Computed values

crystal & symmetry & case & theory & remark & result & measured \\
\hline
orthorhombic MnFePtNi & #65 & at 1.5 GPa & LDA & doubtful & magnetic moment 0.8 Bohr magnetons per atom & - \\
trigonal TiMoAlC & #164 & +1% equibiaxial strain in (0001) & PBE & - & computed bandgap energy 0.0 eV & - \\
Fe6InO8 & Fm-3m & - & r²SCAN & - & magnetic moment 1.5 Bohr magnetons per atom & - \\
hexagonal BaCO3 & #194 & - & AM05 & - & computed bandgap energy 3.7 eV & - \\
monoclinic Ag2PbO2 & #15 & +3% equibiaxial strain in (001) & vdW-DF-cx & - & atomic volume 17 Å³ per atom & unstrained Ag2PbO2 (C2/c): volume 17.34 Å³/atom (diffraction) \\
trigonal ordered AgCl0.25I0.75 & #156 & +4.5% shear, axes [1-100] and [0001] & GFN1-xTB (tight binding) & - & τ_shear -0.027 GPa & - \\
CdZnTe2 & I-42d & - & r²SCAN & - & atomic volume 31 Å³ per atom & - \\
Ga8PAs6Sb & Pmm2 & -1% biaxial strain in the (001) plane & PBEsol & - & computed bandgap energy 0.3 eV & - \\
monoclinic ordered Mg0.5Zn0.5O & #6 & (010)-plane biaxial strain: +2%, cell clamped out of plane & rigid-ion Morse (force field) & - & energy difference ΔE with respect to the unstrained lattice 7.934 meV atom⁻¹; direction-averaged in-plane stress σ_ip (positive for tension) 5.156 GPa & - \\
tetragonal Sc2Ni2Sn & #127 & -0.75% strain applied along the [001] axis & PBE & - & atomic volume 17 Å³ per atom & unstrained Sc2Ni2Sn (P4/mbm): volume 17.00 Å³/atom (diffraction) \\
tetragonal ordered Hf0.5Ti0.5O2 & #119 & +2% strain applied along the [001] axis & PBEsol & - & strain averaged over the two transverse directions -0.613 % & - \\
cubic CaCr7O12 & #204 & - & PBE+U & - & cell length a 7.471 Å & - \\
monoclinic YGaAlN3 & #4 & - & HSE06@PBE & - & computed bandgap energy 3.8 eV & - \\
YSc2In2N5 & R-3m & R-3m order with 25% unlike pairs & PET-OMat-S (machine-learned potential) & - & total energy with respect to the R-3m configuration with 0% unlike-atom pairs 5.263 meV atom⁻¹ & - \\
tetragonal Be12V & #139 & -1% equibiaxial strain in (001) & PBEsol & - & atomic volume 8 Å³ per atom & - \\
rhombohedral Pt3NiAl4 & #146 & +1.5% strain applied along the [11-20] axis & PBE & doubtful & DOS near E_F (about ±0.2 eV) 0.209 states/eV per atom & - \\
HfZrN2 & P-6m2 & +2.4% uniaxial strain along [0001] & PET-MAD-S 1.6 (machine-learned potential) & - & softest optical mode frequency at q = 0 (negative if unstable) 147.7 cm⁻¹ & - \\
rhombohedral LaBiIn2O6 & #155 & - & PBE+D4 & - & average electron effective mass 0.65 m₀ & - \\
orthorhombic TiMoAl2 & #38 & - & SCAN & doubtful: it includes the strain energy of another functional's geometry & heat of formation -0.3 eV atom⁻¹ & - \\
monoclinic ordered Ge0.25Si0.75O2 & #5 & -1.6% strain applied along the [010] axis & MACE-MPA-0 (machine-learned potential) & - & atomic volume 15 Å³ per atom & - \\
orthorhombic ZnSiO3 & #44 & - & PBEsol & - & computed bandgap energy 2.5 eV & - \\
hexagonal close-packed Mo & - & - & LDA & - & DOS near E_F (about ±0.2 eV) 1.327 states/eV per atom; average electron speed at the Fermi level 5.091 10⁵ m/s & - \\
trigonal TlAlPAs & #156 & constrained to the InAlPAs lattice & PBEsol & - & average nearest-neighbor distance 2.463 Å; average distance from the Tl site to its 4 nearest neighbors 2.581 Å & - \\
tetragonal Zr3Si5C8 & #81 & +1.5% equibiaxial strain in (100) & LDA & - & energy difference ΔE with respect to the unstrained lattice 3.598 meV atom⁻¹; direction-averaged in-plane stress σ_ip (positive for tension) 3.277 GPa & - \\